Computed values

When orthorhombic AgCuAl [Imm2] is calculated with MACE-MPA-0 (machine-learned potential), the Hill-averaged shear modulus G_H is 22.52 GPa, the Young's modulus (Voigt–Reuss–Hill average) is 62.78 GPa, the second-order elastic constant C11 is 99.10 GPa, the second-order elastic constant C12 is 96.21 GPa, the second-order elastic constant C13 is 94.18 GPa and the second-order elastic constant C33 is 128.7 GPa. We ran r2SCAN on monoclinic Nb3Mo4(110) surface [C2/m] (9.2 Å thick) (remark: doubtful: it includes the strain energy of another functional's geometry) and found that its surface energy σ is 3.18 J/m². Measurements on WS2 (R3m) find an ionisation energy of 5.74 eV (film, 1 layer). When a sheet of 2H-WS2 [P63/mmc] (3 layers) is calculated with PW91, the ionisation energy is 5.29 eV. When a 2D sheet of Sn4S3O is calculated with PBE (remark: doubtful: it includes the strain energy of another functional's geometry), the mixing enthalpy ΔH_mix with respect to SnO and SnS in the same 2D structure is 40.83 meV atom⁻¹. We ran PBEsol+D3 on a neutral P vacancy (site 1 of 5) in In2GaAl2P5 [Cm] (30-atom cell, from the pure elements) (remark: doubtful: it includes the strain energy of another functional's geometry) and found that its ΔE_f is 2.54 eV. When cubic ZnCdIn4S8 [F-43m] is calculated with r2SCAN, the hole effective mass (harmonic mean over directions) is 0.983 m_0 and the energy relative to the composition-weighted average of ZnIn2S4 and CdIn2S4 in their Fd-3m forms is 7.429 meV atom⁻¹. When orthorhombic ScMnNi2P2 [Pmc2_1] is calculated with PBE, the N(E) within ~0.4 eV of E_F is 0.519 states/eV per atom, the spin polarization around the Fermi energy is 0.38 % and the maximum local spin moment is 3.051 Bohr magnetons. When tetragonal hafnium dihydride(100) surface (8.7 Å thick) is calculated with r2SCAN, the E_vac − E_F is 3.13 eV. When the Pb_Sn defect in cubic VCo2Sn [Fm-3m] (1/8 substitution) is calculated with PBEsol (remark: doubtful: the average over energy may be far from the value at the Fermi level itself, and can even change the other way), the spin polarization around the Fermi energy is 43.37 %. We ran HSE06@PBE on the (110) surface plane of cubic diamond (carbon) (H-capped slab of thickness 7.5 Å) and found that its electron affinity (EA) is 0.82 eV. When a 2D sheet of trigonal PtSSe [P3m1] (5L) is calculated with PBEsol, the N(E) within ~0.2 eV of E_F is 0.144 states/eV per atom. When monoclinic Ga2Al2GeO8 [C2/m] is calculated with HSE06@PBE, the theoretical direct band gap is 5.004 eV. We ran PBE on the (11-20) surface of CuPt-ordered GaAlAs2 [R3m] (16.0 Å film) and found that its electron affinity (EA) is 4.06 eV. Experiment gives CdO (Fm-3m) a mean surface energy of 0.5 J/m² (rough surface enthalpy from heat of dissolution of powder, heat of solution calorimetry). We ran MACE-MPA-0 (machine-learned potential) on cubic cadmium oxide(001) surface [Fm-3m] (9.4 Å thick) and found that its surface energy σ is 0.52 J/m². We ran optB88-vdW on a 2D sheet of rhombohedral Sb2SeTe2 [R3m] (1-layer-thick film) and found that its cleavage energy E_cl is 0.43 J/m². We ran PBE+D3(BJ) on a 2D sheet of hexagonal niobium diselenide [P6_3/mmc] (2L) and found that its N(E) within ~0.2 eV of E_F is 0.893 states/eV per atom. We ran SCAN on the neutral V_Te defect (next to 2 Bi and 1 Sb) in a sheet of BiSbTe3 (20-atom host supercell) (remark: doubtful) and found that its electron affinity (EA) is 4.41 eV. We ran PBE on the neutral V_W defect (site 2 of 3) in orthorhombic W3MoTe8 [Pmm2] (vs. pure elements, 24 atoms/cell) (remark: doubtful: it includes the strain energy of another functional's geometry) and found that its ΔE_f is 2.12 eV. When a neutral Ti vacancy in C54 TiSi2 [Fddd] (36-atom cell, Si-rich) is calculated with PBEsol, the ΔE_f is 2.11 eV. We ran PBEsol on the Li_Cu defect (next to 8 Al, 5 Cu and 1 Ir) in orthorhombic IrCu5Al6 [Pmmm] (1/10 substitution) and found that its N(E) within ~0.4 eV of E_F is 0.235 states/eV per atom. When the (110) surface of Zr2OsCu [P4/mmm] (4.6 Å film) is calculated with PBE, the E_vac − E_F is 3.86 eV. We ran PBE on the S_N defect (site 2 of 4) in triclinic Zr8CN7 [P-1] (1/14 substitution) and found that its ΔE_sub is 1.90 eV. We ran r2SCAN+D4 on a 2D sheet of In3Se2S (remark: doubtful) and found that its ionisation energy is 6.30 eV. We ran PET-OMat-S+D3(BJ) (machine-learned potential) on a sheet of MnBi2Te4 [R-3m] (2 layers) and found that its cleavage energy E_cl is 0.42 J/m².